Computed values

Task: estimate the PBEsol result for an isolated sheet of GeSe2 (in-plane εxx = εyy = +3.2%) (remark: without LO-TO splitting).
Answer: ω_max(Γ) 279 cm⁻¹

Task: estimate the r²SCAN result for Zr2CN (P4/mmm) (with the lattice vectors of Ti2CN) (remark: without LO-TO splitting).
Answer: ω_max(Γ) 716 cm⁻¹

Q: What does rev-vdW-DF2 give for h-BN (ε_biax = -2% in the (0001) plane) (remark: without LO-TO splitting)?
A: The ω_max(Γ) is 1459 cm⁻¹.
Measurements on unstrained BN (hexagonal layered (h-BN), P63/mmc) find a highest zone-centre phonon of 1365 cm⁻¹ (powder, Raman spectroscopy).

Q: What does PET-OMAD-S (machine-learned potential) give for WRuAgAl (F-43m) (remark: without LO-TO splitting)?
A: The ω_max(Γ) is 269 cm⁻¹.

Q: What does GFN1-xTB (tight binding) give for V5CN4 (I4/m) (remark: without LO-TO splitting)?
A: The ω_max(Γ) is 526 cm⁻¹.

Q: What does PBEsol give for Ga2In3P3As2 (R3m) (at 4 gigapascals) (remark: without LO-TO splitting)?
A: The ω_max(Γ) is 357 cm⁻¹.

Q: What does PBE+D3 give for an isolated sheet of Bi2SSeTe (remark: without LO-TO splitting)?
A: The ω_max(Γ) is 224 cm⁻¹.

Task: estimate the PBEsol result for B2 RuZr (Pm-3m) (at 5 gigapascals) (remark: without LO-TO splitting).
Answer: ω_max(Γ) 202 cm⁻¹

Task: estimate the LDA result for Li2HfO3 (C2/m) (+1% biaxial strain in the (001) plane) (remark: without LO-TO splitting).
Answer: ω_max(Γ) 658 cm⁻¹

Task: estimate the PBE result for hcp Cd (remark: without LO-TO splitting).
Answer: ω_max(Γ) 93 cm⁻¹

Task: estimate the PBE result for NaCl-type YP (remark: without LO-TO splitting).
Answer: ω_max(Γ) 239 cm⁻¹

Q: What does PBE give for rutile-type MgF2 (+1.6% (001) biaxial strain, out-of-plane dimension fixed) (remark: without LO-TO splitting)?
A: The ω_max(Γ) is 469 cm⁻¹.
When unstrained MgF2 (P42/mnm) is measured, the highest zone-centre phonon is 515 cm⁻¹ (polarized Raman scattering at room temperature).

Task: estimate the GFN1-xTB (tight binding) result for In5P2As2Sb (R3m) (remark: without LO-TO splitting).
Answer: ω_max(Γ) 336 cm⁻¹

Task: estimate the rigid-ion Morse (force field) result for SnZnO3 (R32) (remark: without LO-TO splitting).
Answer: ω_max(Γ) 771 cm⁻¹

Q: What does PBEsol give for CuAu I (ε_biax = -0.5% in the (001) plane) (remark: without LO-TO splitting)?
A: The ω_max(Γ) is 203 cm⁻¹.

Task: estimate the MACE-MPA-0 (machine-learned potential) result for TiBiAl2O6 (P4/mmm) (remark: without LO-TO splitting).
Answer: ω_max(Γ) 854 cm⁻¹